First-principles data

Crystal & Symmetry & System & measured & Functional & Remark & Result \\
\hline
Bi4GeS7 & Cm & electrons & - & r²SCAN + spin-orbit coupling & The undoped crystal's own electrons and holes change the coefficient by 10 μV/K or more up to 10¹⁹ per cm³ at 600 K and up to 10¹⁹ at 900 K, and the second set's often at heavier doping and lower temperature too. Those values hang on the gap, and on giving electrons and holes the same relaxation time. r2SCAN usually makes a gap too narrow. HSE06 gives these bands a gap of 0.56 eV & highest power factor over relaxation time (with a coefficient of at least 100 microvolt per K, 600 K) 6.5 ×10¹⁰ W/(m K² s) \\
V4MoMn & P4/mmm & - & - & r2SCAN & - & Neel temperature 877 K; fastest magnon speed 72 km/s \\
Cu2AuInS4 & I-42m & - & - & r2SCAN & - & rms displacement along one axis at 0 K (Cu) 0.051 Å; rms displacement along one axis at 0 K (Au) 0.050 Å; rms displacement along one axis at 0 K (In) 0.043 Å; rms displacement along one axis at 0 K (S) 0.052 Å \\
M'-type yttrium orthotantalate & - & tungsten-for-tantalum substitution & - & r²SCAN with HSE06 band edges & - & zero phonon line (hole capture at charge 0) 3.96 eV \\
Ca$_{3}$Au$_{2}$Zn$_{2}$P$_{4}$ & P-3m1, No. 164 & - & - & r2SCAN & - & field gradient Vzz (Au) 57.3 ×10²¹ V/m²; field gradient's asymmetry (Au) 0.00; quadrupole coupling size (Au) 757 MHz; highest NQR line (Au) 379 MHz \\
KCl2F8 & I422 & - & - & HSE06 & - & theoretical band gap 0.18 eV \\
Cd(0001) on TiO2(110) (rutile structure) & - & - & - & r²SCAN+rVV10 & this method failed a lab check: a work of adhesion's change between two substrates & work of separation 0.59 J/m²; work of adhesion (at most twice the metal's surface energy) 0.59 J/m²; contact angle 73 degrees \\
C8H7CuO2S & Pc & holes & - & HSE06 + spin-orbit coupling & - & Seebeck coefficient at 900 K (doping 1e+18 per cm³) 581 μV/K; Seebeck coefficient at 900 K (doping 1e+19 per cm³) 383 μV/K; Seebeck coefficient at 900 K (doping 1e+20 per cm³) 185 μV/K \\
V$_{2}$CrPtN & P4/mmm, No. 123 & - & - & r²SCAN + spin-orbit coupling & - & orbital moments (spins along a, Cr) 0.001 μB \\
NiPdPtZn & I-4m2, No. 119 & - & - & r2SCAN & - & field gradient Vzz (Pt) 9.14 ×10²¹ V/m²; field gradient's asymmetry (Pt) 0.00 \\
NaCl$_{2}$F$_{8}$ & C2/c, No. 15 & - & - & r2SCAN & - & net moment 0.00 μB per atom \\
BaSrNiIr & R3m, No. 160 & - & - & r²SCAN+rVV10 & - & plasma frequency 1.77 eV; rms Fermi velocity 2.13 ×10⁵ m/s; resistivity times mean free path 39.1 ×10⁻¹⁶ Ω m²; lowest plasma frequency 1.37 eV; highest plasma frequency 1.94 eV; resistivity times mean free path along best axis 30.8 ×10⁻¹⁶ Ω m² \\
Al$_{3}$CrS$_{6}$ & R3, No. 146 & - & - & r²SCAN + spin-orbit coupling & - & magnetic anisotropy constant 0.0012 MJ/m³; magnetic anisotropy energy 0.0014 meV per magnetic atom \\
Hf$_{5}$VFe$_{4}$ & P4/mmm, No. 123 & - & - & r²SCAN + spin-orbit coupling & - & orbital moments (spins along [110], V) -0.102 μB \\
Mg4Te3Se & R3m & - & - & r²SCAN+rVV10 & - & rms displacement along one axis at 298 K (Mg) 0.141 Å; rms displacement along one axis at 298 K (Te) 0.134 Å; rms displacement along one axis at 298 K (Se) 0.122 Å \\
C15 TmPt$_{2}$ & - & - & - & PBE0 & - & energy of formation -1.23 eV per atom \\
OsF6 & Pnma & - & - & r²SCAN+rVV10 & - & field gradient Vzz (Os) -32.5 ×10²¹ V/m²; field gradient's asymmetry (Os) 0.71; quadrupole coupling size (Os) 676 MHz; highest NQR line (Os) 365 MHz \\
BaSb2 & P21/m & - & - & r²SCAN + spin-orbit coupling & The undoped crystal's own electrons and holes change the coefficient by 10 μV/K or more up to 10²⁰ per cm³ at 300 K, up to 10²⁰ at 600 K and up to 10²⁰ at 900 K, and the second set's often at heavier doping and lower temperature too. Those values, of which some even have their sign reversed, hang on the overlap, and on giving electrons and holes the same relaxation time. r2SCAN can close a real gap & undoped Seebeck coefficient with scattering by density of states (300 K) 12 μV/K \\
Mg$_{6}$TiO$_{8}$ & Fm-3m, No. 225 & niobium-for-titanium substitution, growth conditions giving the lowest defect formation energy & - & r²SCAN with HSE06 band edges & further charges may be stable & formation energy with Fermi level in mid gap -0.21 eV \\
Sr$_{4}$Ca & C2/m, No. 12 & - & - & r2SCAN & - & states at Fermi level 0.41 per eV per atom; unenhanced Sommerfeld coefficient 4.85 mJ/(mol K²) \\
NiVTe & P-3m1, No. 164 & - & - & r2SCAN & - & Curie Weiss temperature -415 K \\
CaZn2N2 & P-3m1 & on the r2SCAN structure & band gap 1.9 eV (crystalline CaZn2N2, powder, 300 K, optical absorption) & G₀W₀@PBE & - & theoretical band gap 1.90 eV \\
LaMn4Si2 & Cmmm & - & - & r²SCAN + spin-orbit coupling & - & magnetic anisotropy constant 0.19 MJ/m³; magnetic anisotropy energy 0.038 meV per magnetic atom \\
BeMnSe$_{2}$ & I-42d, No. 122 & - & - & r²SCAN + spin-orbit coupling & - & orbital moments (spins along c, Mn) 0.015 μB; orbital moments (spins along a, Mn) 0.012 μB \\